When S1 Se2 Sn4 Te1 (space group No. 123) is calculated with DFT (LDA), the formation energy per atom is -0.39 eV per atom. We ran DFT-HSE06 on C2 Si3 Sn3 (space group No. 156) (remark: doubtful: it includes the strain energy of another functional's geometry) and found that its formation energy per atom is 0.28 eV per atom. We ran DFT-r2SCAN on Cu1 Fe1 Rb1 Te2 (space group No. 119) (remark: not the ground state; doubtful: the run may have ended in a false, metastable or unconverged electronic or spin state) and found that its formation energy per atom is -0.45 eV per atom. When As3 Ga2 In2 Sb1 (space group No. 42) is calculated with PBEsol+D3 (remark: doubtful: it includes the strain energy of another functional's geometry), the formation energy per atom is -0.19 eV per atom. When ZrO2 (monoclinic, P21/c) is measured, the formation enthalpy is -261.5 kcal/mol (298 K). When c-ZrO2 is calculated with DFT-r2SCAN (remark: doubtful: it includes the strain energy of another functional's geometry), the formation energy per atom is -3.71 eV per atom. When Se6 Ti2 Zr1 (space group No. 162) is calculated with rev-vdW-DF2, the formation energy per atom is -1.21 eV per atom. We ran DFT-PBEsol on RbTiBr3 (space group P63/mmc) and found that its formation energy per atom is -1.51 eV per atom. When FePbTeO6 (space group P312) is calculated with DFT-r2SCAN, the formation energy per atom is -1.33 eV per atom. We ran DFT-PBEsol on Ru1 Si1 Zr1 (space group No. 189) and found that its formation energy per atom is -0.98 eV per atom. When Pd6InSn2 (space group C2/m) is calculated with DFT-PBEsol, the formation energy per atom is -0.46 eV per atom. We ran DFT-r2SCAN on Cu5 Ni1 Sn2 (space group No. 25) and found that its formation energy per atom is 0.00 eV per atom. When V2MoO8 (space group C2) is calculated with DFT-r2SCAN, the formation energy per atom is -2.32 eV per atom. When Pb2NbSnO6 (space group P4/mmm) is calculated with SevenNet-l3i5 (machine-learned potential), the formation energy per atom is -1.64 eV per atom. When Fe4 Ga3 Ge1 (space group No. 123) is calculated with AM05 (remark: doubtful: it includes the strain energy of another functional's geometry), the formation energy per atom is -0.12 eV per atom. When Sn1 Te2 (space group No. 14) is calculated with MACE-MPA-0 (machine-learned potential) (remark: doubtful: it includes the strain energy of another functional's geometry), the formation energy per atom is -0.12 eV per atom. In the lab, CdAl2O4 (phase not stated) shows a formation enthalpy of -458.8 kcal/mol (298 K). When CdAl2O4 (space group Imma) is calculated with r2SCAN+rVV10, the formation energy per atom is -2.57 eV per atom. When MgYRh2Sn2 (space group P-3m1) is calculated with r2SCAN+SOC, the formation energy per atom is -0.72 eV per atom. We ran PET-OMat-S (machine-learned potential) on Ag2 Ni5 (space group No. 139) and found that its formation energy per atom is 0.12 eV per atom. In experiments on Ni3In (P63/mmc), the formation enthalpy is -47.1 kJ/mol (at 298 K). When Ni3In (space group P63/mmc) is calculated with DFT-PBEsol, the formation energy per atom is -0.09 eV per atom. We ran SevenNet-l3i5 (machine-learned potential) on Co2 Fe9 Pd1 (space group No. 123) and found that its formation energy per atom is -0.08 eV per atom. When Cu1 Ga2 Te4 (space group No. 121) (initial space group I-42m) is calculated with DFT-PBEsol, the formation energy per atom is -0.20 eV per atom. When Mo4S6TeSe (space group Pm) is calculated with PET-MAD-S 1.6 (machine-learned potential) (remark: doubtful: it includes the strain energy of another functional's geometry), the formation energy per atom is -0.86 eV per atom. We ran DFT-PBEsol on Hg1 Li2 S2 Se2 Si1 (space group No. 42) and found that its formation energy per atom is -0.79 eV per atom. We ran DFT (LDA) on Al1 Au6 La2 (space group No. 164) (remark: doubtful: it includes the strain energy of another functional's geometry) and found that its formation energy per atom is -0.66 eV per atom. When Ir1 Mg1 Sn2 (space group No. 63) is calculated with revTPSS (remark: doubtful: it includes the strain energy of another functional's geometry), the formation energy per atom is -0.41 eV per atom. In experiments on Cl1 Na1 O2 (C2/c), the formation enthalpy is -72.65 kcal/mol (298 K). When Cl1 Na1 O2 (space group No. 63) is calculated with DFT (LDA), the formation energy per atom is -1.07 eV per atom. When Cd1 Hg2 Mg1 Se4 (space group No. 156) (P3m1 ordering, 10% unlike pairs) is calculated with DFT-HSE06, the formation energy per atom is -0.69 eV per atom. When Re2 S4 Se2 Ta1 (space group No. 156) is calculated with DFT (LDA) (remark: doubtful: it includes the strain energy of another functional's geometry), the formation energy per atom is -0.55 eV per atom. When Mn1 Ru5 Si4 (space group No. 123) is calculated with MS-B86bl (remark: not the ground state), the formation energy per atom is -0.60 eV per atom. When Br2 O6 Sb4 Sr1 (space group No. 139) is calculated with BEEF-vdW, the formation energy per atom is -1.51 eV per atom. When HfTaMo2Ge2 (space group P4mm) is calculated with MS-B86bl, the formation energy per atom is -0.33 eV per atom. We ran SCAN+rVV10 on W2Ru (space group I4/mmm) and found that its formation energy per atom is 0.25 eV per atom.